Q: What does PBEsol on HSE06 bands + spin-orbit coupling give for 1T-hafnium disulfide (P-3m1) (+0.75% axial strain in the [11-20] direction)?
A: The isotropic average of the electron mobility at room temperature is 27.28 cm²/Vs, the electron mobility μe in the loading direction at room temperature is 30.04 cm²/Vs, the average μe perpendicular to the stress direction at room temperature is 25.90 cm²/Vs, the p-type carrier mobility at room temperature (orientational average) is 21.72 cm²/Vs, the 300 K mobility of holes in the loading direction is 9.181 cm²/Vs and the average hole mobility perpendicular to the stress at room temperature is 27.99 cm²/Vs.

Q: What does MACE-MPA-0 (machine-learned potential) give for CsVSSe2 (P-1)?
A: The atomic volume is 31 Å^3/atom.

Task: estimate the PBEsol result for niobium monosulfide (Pm-3m).
Answer: N(E) within ~0.2 eV of EF 0.498 states/eV per atom

Task: estimate the PBEsol result for Ni2SeO (Fmmm) (remark: doubtful: the cell and its end members may not have kept one structure).
Answer: enthalpy of mixing ΔH_mix from the P42/mmc end members NiO and NiSe 252.6 meV per atom

Q: What does PBEsol give for CrFe2Pd2 (I4/mmm) (remark: doubtful)?
A: The N(E) within ~0.2 eV of EF is 1.137 states/eV per atom, the spin polarization P close to the Fermi level is -12.77 %, the Voigt–Reuss–Hill shear modulus is 77.32 GPa, the isotropic Young's modulus in the Voigt–Reuss–Hill (VRH) scheme is 204.3 GPa, the C11 is 322.8 GPa and the C12 is 69.53 GPa.

Task: estimate the PBEsol result for ordered GaP0.6Sb0.4 (I-4m2).
Answer: Voigt–Reuss–Hill shear modulus 41.19 GPa, isotropic Young's modulus in the Voigt–Reuss–Hill (VRH) scheme 103.0 GPa, C11 132.9 GPa, C12 24.14 GPa and C13 48.82 GPa

Task: estimate the mBEEF result for potassium iodate (Pmn2_1).
Answer: atomic volume 18 Å^3/atom
Experiment gives KIO3 (P1) a volume of 17.78 Å³/atom (diffraction).

Task: estimate the r²SCAN+rVV10 result for SrPtMg2Si (I4mm).
Answer: N(E) within ~0.2 eV of EF 0.366 states/eV per atom

Task: estimate the GW (G₀W₀@HSE06) result for β-cristobalite aluminium phosphate.
Answer: calculated minimum direct energy gap 9.251 eV

Q: What does HSE06 give for cesium tellurate (I4/mmm)?
A: The C13 is 9.39 GPa, the C33 is 10.08 GPa, the C44 is 8.83 GPa, the Poisson's ratio (Voigt–Reuss–Hill average) is 0.161, the polycrystalline longitudinal sound velocity is 3.147 km/s and the polycrystalline transverse sound velocity is 2.001 km/s.

Task: estimate the M11-L result for CaNiLiGa (R3m) (remark: doubtful).
Answer: average band velocity magnitude at EF 3.864 10⁵ m/s

Q: What does r2SCAN give for AuPbAs (P3m1)?
A: The crystal density is 10.84 g/cm³, the average distance from each atom to its closest neighbor is 2.733 Å, the lattice constant a is 4.370 Å, the cell parameter along the c axis is 4.438 Å and the avg. NN distance at the Pb site (6 neighbors) is 3.215 Å.

Q: What does MACE-MPA-0 (machine-learned potential) give for MgLaPd2Si (I-4m2)?
A: The atomic volume is 20 Å^3/atom.

Task: estimate the PBEsol result for Al3B4N7 (R3m) (at 2.5 GPa).
Answer: calculated band-gap energy 2.9 eV

Task: estimate the rev-vdW-DF2 result for Ba2N2F (C2/c) (remark: doubtful: it includes the strain energy of another functional's geometry).
Answer: formation energy -1.7 eV atom⁻¹

Task: estimate the HSE06 result for Ba5Bi2OTe (P4/mmm).
Answer: calculated band-gap energy 1.0 eV

Q: What does HSE06 give for BiAlPAs (Cc) (remark: without LO-TO splitting)?
A: The ω_max(Γ) is 419 1/cm.

Q: What does r2SCAN give for K3LuBr6 (R3)?
A: The electron effective mass is 0.39 mₑ.

Task: estimate the HSE06 result for Sn3Ge3C2 (R3m).
Answer: formation energy 0.5 eV atom⁻¹

Task: estimate the vdW-DF result for La2IrCuC (P4/mmm).
Answer: N(E) within ~0.2 eV of EF 0.474 states/eV per atom

Q: What does PBEsol give for Heusler ZrCu2In (at 8 GPa)?
A: The C44 is 95.11 GPa, the Poisson's ratio (Voigt–Reuss–Hill average) is 0.325, the polycrystalline longitudinal sound velocity is 5.312 km/s, the polycrystalline transverse sound velocity is 2.707 km/s and the elastic Debye temperature θD is 365.0 K.

Task: estimate the PBEsol result for Na2In3Br2Cl3 (Cm) (remark: doubtful).
Answer: electron effective mass 0.42 mₑ

Q: What does LDA give for Si2CGe (Pmn2_1) (+2.4% axial strain in the [010] direction)?
A: The atomic volume is 14 Å^3/atom.

Task: estimate the r²SCAN+rVV10 result for Pt4AgTiCu4 (Pmmm) (at 5 GPa).
Answer: N(E) within ~0.2 eV of EF 0.472 states/eV per atom

Q: What does EAM (force field) give for PdPt3Ag (C2/c)?
A: The bulk modulus B is 247 GPa.

Task: estimate the optB88-vdW result for Ta2Al3Si (Fmmm).
Answer: lowest q = 0 optical phonon frequency ν_opt (minus sign if imaginary) 73.47 1/cm

Task: estimate the r²SCAN+D3(BJ) result for La2OsPd (Amm2).
Answer: atomic volume 24 Å^3/atom

Task: estimate the rVV10 result for Hf3PtS3Se5 (P3m1) (+2% equibiaxial strain in (0001), other strain components zero) (remark: without LO-TO splitting).
Answer: ω_max(Γ) 290 1/cm

Q: What does r2SCAN give for TaVNbRu (Imma)?
A: The formation energy is -0.2 eV atom⁻¹.

Q: What does r2SCAN give for Pb5Si3 (Pm) (remark: without LO-TO splitting)?
A: The ω_max(Γ) is 293 1/cm.

Task: estimate the LDA result for ordered PdIn0.5Al0.5 (Fm-3m).
Answer: formation energy -0.7 eV atom⁻¹

Task: estimate the r2SCAN result for LaV2Si2C (P4/mmm).
Answer: lattice constant a 4.075 Å, cell parameter along the c axis 5.582 Å, crystal density 5.535 g/cm³ and average distance from each atom to its closest neighbor 2.327 Å